Calculated properties

When SrO [F-43m, #216] (on the lattice of BaO) is calculated with r²SCAN, the calculated minimum direct band gap is 2.969 eV. When unstrained SrO (NaCl type, Fm-3m) is measured, the smallest direct gap is 5.79 eV (single crystal, 2 K, direct gap at X point).
When Zn2STe [R3m, #160] (+5.4% shear strain between [0001] and [1-100]) is calculated with DD-r²SCANH, the calculated minimum direct band gap is 1.543 eV.
We ran HSE12 on CdGaAsS [R3m] (+2% biaxial strain in the (0001) plane) and found that its calculated minimum direct band gap is 1.543 eV.
When SiGeO4 [P1, #1] (+1% biaxial strain in the (100) plane, other dimensions held) is calculated with r²SCANh, the calculated minimum direct band gap is 6.149 eV.
When SiP [R3m, #160] (at 1 GPa) is calculated with HSE06+D3(BJ), the calculated minimum direct band gap is 2.634 eV. In the lab, SiP (Cmc21) at ambient pressure shows a band gap of 1.71 eV.
We ran GGA-PBEsol on RbSbO2 [C2/c, #15] and found that its calculated minimum direct band gap is 2.122 eV.
We ran rSCAN on La3YAl4S12 [Pm] and found that its calculated minimum direct band gap is 2.793 eV.
When YAP (YAlO3) (-2.4% biaxial strain in the (001) plane) is calculated with LAK, the calculated minimum direct band gap is 6.131 eV.
When KNaPb2Br6 [R3, #146] (+1.6% uniaxial strain along [1-100]) is calculated with LC-ωPBE, the calculated minimum direct band gap is 7.982 eV.
We ran MN15 on InGaPAs [Pmm2, #25] (-3.6% uniaxial strain along [001]) and found that its calculated minimum direct band gap is 2.478 eV.
We ran HSE on LuTiNO2 [I212121, #24] and found that its calculated minimum direct band gap is 2.815 eV and its hole conductivity effective mass (directional harmonic mean) is 0.807 m₀.
When delafossite LaCuO2 is calculated with r²SCAN+D3(BJ)-ATM+SOC, the calculated minimum direct band gap is 2.715 eV.
When KLi2F3 [I4/mmm, #139] is calculated with rSCAN, the calculated minimum direct band gap is 8.039 eV.
We ran rVV10 on MgSn3O4 [Amm2, #38] and found that its calculated minimum direct band gap is 2.010 eV.
We ran r²SCAN+rVV10 on RbZnAs [P4/nmm, #129] (on the lattice of KZnAs) (remark: doubtful: the gap is so narrow that the bands may be crossed or inverted) and found that its calculated minimum direct band gap is 0.202 eV.
We ran vdW-DF3-opt1 on TlInTe2 [I-4m2, #119] (on the lattice of CsInTe2) and found that its calculated minimum direct band gap is 0.457 eV.
When Cd3Zn2Se2Te3 [R3m, #160] (-0.75% biaxial strain in the (0001) plane) is calculated with HSE, the calculated minimum direct band gap is 1.184 eV, the energy relative to the unstrained structure is 0.939 meV per atom and the average of the two in-plane principal stresses (tension taken as positive) is -0.670 GPa.
We ran r²SCAN+rVV10 on SrLa2TiO6 [R-3, #148] and found that its calculated minimum direct band gap is 3.748 eV.
We ran HSE on Li4CuPBrCl [Imm2, #44] and found that its calculated minimum direct band gap is 2.045 eV.
We ran r²SCAN on RbIO3 [Pmn21, #31] (on the lattice of CsIO3) and found that its calculated minimum direct band gap is 3.460 eV. When unstrained RbIO3 (R3m) is measured, the band gap is 4.0 eV (powder).
When LiTeO3F [C2/m, #12] is calculated with PBEsol0, the calculated minimum direct band gap is 5.035 eV.
When BaNb2O6 [C2/m] (-0.8% uniaxial strain along [001]) is calculated with GGA-PBEsol, the calculated minimum direct band gap is 3.533 eV. In the lab, unstrained BaNb2O6 (C2221) shows a band gap of 3.84 eV (powder, diffuse reflectance).
We ran GLLB-SC on MgIn2GeN4 [I-42m, #121] (-1.5% biaxial strain in the (100) plane) and found that its calculated minimum direct band gap is 1.987 eV.
When GaAl4As2P3 [I-4m2] is calculated with TM, the calculated minimum direct band gap is 1.377 eV.
We ran r²SCAN0 on MgTe [R3m, #160] (-0.5% biaxial strain in the (0001) plane) (remark: doubtful: the k-mesh, or the interpolation on it, may be too coarse) and found that its calculated minimum direct band gap is 4.321 eV. When unstrained MgTe (F-43m) is measured, the band gap is 3.5 eV (quoted in the Experimental column of Table 1).
We ran DD-PBE0 on Cu2InAlO4 [P2/m, #10] and found that its calculated minimum direct band gap is 2.918 eV.
We ran DD-r²SCANH on Cd2SSe [P-4m2, #115] and found that its calculated minimum direct band gap is 1.942 eV.
We ran evGW@r²SCAN on SrSbNO2 [Ima2, #46] and found that its calculated minimum direct band gap is 1.972 eV.
When KLiSe [P4/nmm, #129] is calculated with GW (G0W0@PBE), the calculated minimum direct band gap is 4.285 eV.
When rhombohedral ZnIn2S4 (+1% biaxial strain in the (0001) plane) is calculated with DD-RSH-CAM, the calculated minimum direct band gap is 1.509 eV. Experimentally, unstrained ZnIn2S4 (R3m) has a band gap of 2.86 eV (single crystal, optical absorption at room temperature).
When monoclinic LuOF is calculated with HSE, the calculated minimum direct band gap is 6.484 eV.
When scheelite ScVO4 is calculated with GW (G0W0@r²SCAN), the calculated minimum direct band gap is 4.083 eV. Experimentally, ScVO4 (I41/amd) has an optical gap of 3.49 eV (77 K, lowest band of the luminescence excitation spectrum).